Calculated properties

1. Ir7In [Fm-3m]: SG4 density of states within about 0.4 eV of the Fermi level 0.822 states/eV per atom
2. MgNiSi [I4/mmm], substitutional Al impurity at the Si site, 1/10 substitution: r2SCAN meta-GGA substitution energy 0.6 eV
3. Hf6NiGa2 [P-62m]: PET-OMat-S (machine-learned potential) bulk modulus 115 GPa
4. Fe2IrAl3 [P4/mmm], (110)-oriented surface, t_film = 4.1 Å: HSE06 hybrid DFT (remark: doubtful: it includes the strain energy of another functional's geometry) surface energy 1.4 J/m2
5. In5Ga2P2As5 [Imm2], neutral Ga monovacancy, 28-atom cell, μi = μi(pure element): HSE06 hybrid DFT (remark: doubtful: it includes the strain energy of another functional's geometry) formation energy 4.6 eV
6. MnPt3Cu [Cmcm], (001)-oriented surface, t_film = 3.9 Å: r2SCAN+rVV10 (remark: not the ground state) calculated band gap 0.0 eV
7. Zr2VNi3 [R-3m], neutral Ni on the vanadium site, 24-atom cell, μi = μi(pure element): DFT (PBEsol) formation energy -0.9 eV
8. ScPd7Ge2 [I4/mmm], (100) surface, 8.0 Å film: HSE06 hybrid DFT density of states within about 0.2 eV of the Fermi level 0.282 states/eV per atom
9. LaYAuZn [P4mm]: r2SCAN meta-GGA lattice constant a 3.661 Å, lattice constant c 7.347 Å
10. Sc2GeSe4 [R3m], neutral Sc monovacancy (site 2 of 2), 28-atom cell, μi = μi(pure element): r2SCAN+D3(BJ)-ATM (remark: doubtful: it includes the strain energy of another functional's geometry) formation energy 4.8 eV
11. Cu3P2O8 [R3]: r2SCAN meta-GGA (remark: not the ground state) largest spin moment on one atom 0.700 μB [experiment: Cu3P2O8 (P-1): ordered moment 0.68 μB (for Cu)]
12. InAl4PSb4 [I-4], (100)-oriented surface, t_film = 14.4 Å: PET-OMAD-S (machine-learned potential) surface energy 0.9 J/m2
13. Cd3Sn3WO12 [R3], neutral Cd monovacancy, periodic cell with 38 atoms: r2SCAN meta-GGA net spin moment of the cell 2 μB, largest spin moment on one atom 0.702 μB
14. Si5Ge4Sn [C2], neutral Sn vacancy, 40-atom cell, from the pure elements: rev-vdW-DF2 (remark: doubtful: it includes the strain energy of another functional's geometry) formation energy 2.8 eV
15. Ba2Au2Sn [Immm], (100)-oriented surface, t_film = 4.8 Å: r2SCAN meta-GGA surface energy 0.5 J/m2
16. Hg3Zn3Se2Te4 [Pmm2], neutral Se monovacancy (next to 4 Zn), 24-atom cell, μi = μi(pure element): r2SCAN meta-GGA formation energy 3.5 eV
17. Mg3Cd3Se4Te2 [P1], neutral Cd monovacancy (site 2 of 3), 24-atom cell, μi = μi(pure element): PET-OMat-S (machine-learned potential) formation energy 3.3 eV
18. Mg4In2N [I41/amd]: HISS calculated band gap 0.0 eV
19. Ta2GaC MAX phase [P63/mmc]: r2SCAN meta-GGA lattice constant a 3.107 Å, lattice constant c 13.56 Å [experiment: a = 3.1, c = 13.57 Å (MAX phase)]
20. Ba2SnTe3 [C2/c]: HSE06 hybrid DFT formation energy -1.4 eV/atom
21. CaPd4Bi2 [P42/mnm], (100)-oriented surface, t_film = 8.0 Å: r2SCAN meta-GGA surface energy 0.8 J/m2
22. VAlO3 [P21/m], (100)-oriented surface, t_film = 9.8 Å: r2SCAN+D3(BJ)-ATM (remark: not the ground state) magnetic moment 0.4 μB/atom
23. Cr4Ga [I4/m], (110)-oriented surface, t_film = 9.0 Å: r2SCAN meta-GGA work function 3.9 eV
24. Ti2Nb2CN3 [P4mm], neutral C on the N site (site 3 of 3), 32-atom cell, μi = μi(pure element): DFT (PBEsol) formation energy 1.1 eV